Experiment gives unstrained HgGa2S4 (I-4) a volume of 22.21 Å³/atom (diffraction). According to DFT (PBEsol), defect chalcopyrite mercury gallium sulfide (biaxially strained by +1.5% in the (001) plane) has a volume of 22.5 Å³ per atom.

According to DFT (PBEsol), Ta$_4$Al$_3$Ru (Im$\bar{3}$m) has a density of 11.73 g/cm³, a mean distance to the nearest neighbour of 2.751 Å, a lattice constant a of 6.353 Å and a mean distance from the Ta site to its 8 nearest neighbours of 2.751 Å.

According to r2SCAN meta-GGA, KAlHf$_2$O$_6$ (P4/mmm) has an electron effective mass of 0.38 electron masses.

At the DFT (PBEsol) level, CaPd$_2$As$_2$ (I4/mmm) (biaxially strained by -3% in the (001) plane) shows a lowest optical phonon at the zone centre (negative if imaginary) of 69.62 cm⁻¹.

At the DFT (PBEsol) level, In2AlP3 (P3m1) shows an elastic constant C33 of 138.0 GPa, an elastic constant C44 of 31.23 GPa, a Poisson's ratio (Hill average) of 0.288, a Vickers hardness (empirical estimate) of 5.399 GPa, a longitudinal speed of sound in a polycrystal of 5.419 km/s and a transverse speed of sound in a polycrystal of 2.957 km/s.

When PbFe0.5Nb0.5O3 (alloy, rhombohedral perovskite, R3) is measured, the ordered moment is 2.55 μB (polycrystal, for Fe, 4.2 K, neutron diffraction). At the B3LYP level, Pb$_2$FeNbO$_6$ (Pmm2) (collinear AFM, moments changing sign from one (001) plane to the next) shows a largest spin moment on one atom of 4.114 μB.

According to MACE-MPA-0 (machine-learned potential), Sr2RuSnO6 (I4/m) (+4.5% uniaxial strain along [110]) has an energy relative to the unstrained cell of 12.54 meV/atom and a uniaxial stress, positive in tension of 6.513 GPa.

According to GFN1-xTB (tight binding), GaAlP$_2$ (P$\bar{4}$m2) (biaxially strained by +0.5% in the (001) plane) has a lowest optical phonon at the zone centre (negative if imaginary) of 83.68 cm⁻¹.

At the DFT (PBEsol) level, Ag$_2$SiTe$_3$ (Cc) (remark: doubtful: the gap is so narrow that the bands may be inverted) shows an electron effective mass of 0.05 electron masses.

According to PET-OMat-S (machine-learned potential), MoRu$_3$ (P$\bar{6}$m2) (uniaxial [11$\bar{2}$0] strain of -1.5%) has an energy relative to the unstrained cell of 3.242 meV/atom and a uniaxial stress, positive in tension of -5.185 GPa.

According to GLLB-SC, cubic lead titanium oxide (in the unit cell of BaTiO$_3$) has a theoretical band gap of 3.12 eV.

According to r2SCAN meta-GGA, Y3InN4 (R-3m) has a bulk modulus of 172 GPa.